[GLLB-SC] W3MoSe4Te4 in Pmm2, -1% uniaxial strain along [001]: calculated minimum direct band gap = 1.214 eV
[PBEsol] Pb3ZrTi2O9 in Pm, +3.6% biaxial strain in the (001) plane, other dimensions held: calculated minimum direct band gap = 2.300 eV
[r2SCAN] BaPbTi2O6 in P4/mmm: calculated minimum direct band gap = 2.276 eV
[GW (G0W0 from PBE)] GaAl2N3 in P3m1: calculated minimum direct band gap = 4.143 eV; vs experimental value: GaAl2N3 (alloy, P63mc): band gap 4.87 eV (film, optical transmittance and reflectance)
[PBE0] MoSSe in P-6m2, -1% biaxial strain in the (0001) plane: calculated minimum direct band gap = 2.124 eV
[PBE] BaCaTi2O6 in Amm2: calculated minimum direct band gap = 2.580 eV
[GLLB-SC] SnSi2O6 in C2/c, +0.5% biaxial strain in the (100) plane: calculated minimum direct band gap = 6.131 eV
[PBE+D3(BJ)] ordered MoS1.5Se0.5 in P3m1, -2% uniaxial strain along [0001]: calculated minimum direct band gap = 1.309 eV
[HSE06@PBE] Na2TaNbO6 in Fm-3m, -1% uniaxial strain along [110]: calculated minimum direct band gap = 3.783 eV
[GW (G0W0 from PBE)] tetragonal lead titanium oxide, -0.8% biaxial strain in the (001) plane: calculated minimum direct band gap = 3.995 eV
[LDA] GeSi11 in C2, +2.25% shear strain between [100] and [010]: calculated minimum direct band gap = 0.397 eV
[GW (G0W0 from PBE)] ordered Zr0.5Ti0.5O2 in P-4m2, at 3 GPa: calculated minimum direct band gap = 3.962 eV; vs experimental value: Zr0.5Ti0.5O2 (alloy, Pbcn) at ambient pressure: band gap 3.65 eV (diffuse reflectance at room temperature)
[PBEsol] ZnSnPAs in I212121, -1% biaxial strain in the (001) plane: calculated minimum direct band gap = 0.208 eV
[PBE0@PBE] Ag2H6SeSO10 in P1: calculated minimum direct band gap = 4.446 eV
[HSE06@PBE] Ga2AlN3 in P3m1, -1.5% biaxial strain in the (0001) plane: calculated minimum direct band gap = 3.760 eV; vs experimental value: Ga2AlN3 (alloy, P63mc): band gap 4.09 eV (film, photoluminescence peak)
[HSE06@PBE] SrCl2 in P42/mnm, on the lattice of CaCl2: calculated minimum direct band gap = 7.066 eV; vs experimental value: unstrained SrCl2 (Fm-3m): band gap 7.5 eV (Cl K and L2)
[TPSS] ScSbSe2Te, ultrathin sheet, +0.5% biaxial strain in its plane: calculated minimum direct band gap = 0.620 eV
[PBEsol] baddeleyite-type titanium(IV) oxide in P21/c, -1.5% biaxial strain in the (010) plane: calculated minimum direct band gap = 2.248 eV; vs experimental value: unstrained TiO2 (anatase, I41/amd): smallest direct gap 3.5 eV
[GW (G0W0 from PBE)] BC2N in Pmm2, -2.25% biaxial strain in the (100) plane, other dimensions held: calculated minimum direct band gap = 3.353 eV
[HSE06@PBE] MgZnSi2N4 in P21, -3% uniaxial strain along [001]: calculated minimum direct band gap = 5.290 eV
[PBE+D4] ferroelectric sodium nitrite, -3.6% biaxial strain in the (100) plane: calculated minimum direct band gap = 2.701 eV; vs experimental value: unstrained NaNO2 (Imm2): optical gap 3.14 eV (single crystal, 298 K, approximate, optical absorption edge)
[PBE0] wurtzite lithium fluoride in P63mc: calculated minimum direct band gap = 10.73 eV; vs experimental value: LiF (Fm-3m): band gap 13.6 eV (direct)
[PBEsol] YSc2InN4 in P4mm: calculated minimum direct band gap = 0.376 eV
[HSE06] ZnIn2SiO6 in I4/m: calculated minimum direct band gap = 2.389 eV
[HSE06@PBE] InGaAl2O6 in Cm, +1.5% biaxial strain in the (010) plane: calculated minimum direct band gap = 4.494 eV
[GW (G0W0 from PBE)] HfZrS4 in P-3m1, +3% biaxial strain in the (0001) plane: calculated minimum direct band gap = 2.243 eV
[r2SCAN] Ba2ZrTiO6 in P4/mmm, -2.25% biaxial strain in the (001) plane: calculated minimum direct band gap = 2.822 eV
[HSE06@PBE] Na3SbS4 in I-43m, at 0.5 GPa: calculated minimum direct band gap = 3.113 eV
[PBE] low cristobalite (silicon(IV) oxide): calculated minimum direct band gap = 5.504 eV; vs experimental value: SiO2 (P42/mnm): optical gap 8.75 eV (single crystal, 290 K, optical absorption threshold)
[AM05] SnWO5 in Cc: calculated minimum direct band gap = 1.565 eV
[GW (G0W0 from PBE)] Ge3Si5 in Cmm2, at 6 GPa: calculated minimum direct band gap = 0.709 eV
[PBE] PbSnSeTe in P3m1: calculated minimum direct band gap = 0.933 eV